1. γ-Si3N4 in Fd-3m, Pt substituting for Si (6-fold site), 4.17% Pt: GFN1-xTB (tight binding) computed max. energy gap near EF 2.377 eV, computed E_gap (HOMO-LUMO) 2.377 eV; vs experiment: undoped Si3N4 (cubic spinel, Fd-3m): band gap = 4.8 eV (powder, soft X-ray absorption and emission spectroscopy)
2. YRhZn4 in F-43m, Sc(Y), 1 in 4: HSE06 computed max. energy gap near EF 0.317 eV, computed E_gap (HOMO-LUMO) 0.317 eV
3. WCo2Al in P4/mmm: PBEsol lowest q = 0 optical phonon frequency ν_opt (minus sign if imaginary) 157.8 cm⁻¹
4. Ta3Al2C (001) surface in P4132, 7.0 Å film: r2SCAN average nearest-neighbour interatomic distance 2.264 angstrom, separation of the film's two opposite outermost atomic planes 6.120 angstrom, shortest interatomic distance d_min 1.979 angstrom
5. TiSe2, As substituting for Se in a sheet, 1 in 24: HSE06 (remark: doubtful) work function φ 5.77 eV
6. Pd8AuSn2 in Immm: SG4 (remark: doubtful: it includes the strain energy of another functional's geometry) E_form -0.37 eV per atom
7. 1T-VS2 in P-3m1, Sn(V), 1 in 9: r2SCAN+D3(BJ) (remark: doubtful) total spin moment per cell 8.003 μ_B
8. Ca2Cu4GaSi3 in P-4m2: r2SCAN lattice parameter a 4.016 angstrom, c-axis lattice parameter 10.08 angstrom
9. WMoRhAl5 in P4/mmm, Cd(Al) (next to 6 Al, 2 Mo, 2 Rh and 2 W), 1 in 20: PBEsol energy of substitution 1.38 eV
10. YScPd2Ga2 in P-3m1: PET-OMat-S (machine-learned potential) E_form -0.86 eV per atom
11. SrAg2Zn in R3m, v(Zn)^×, 32-atom cell, from the pure elements: r2SCAN (remark: doubtful) energy of formation 0.72 eV
12. Zr3Ir2PdAl3 (10-10) surface in P-62m, 18.5 Å film: HSE06 work function φ 3.92 eV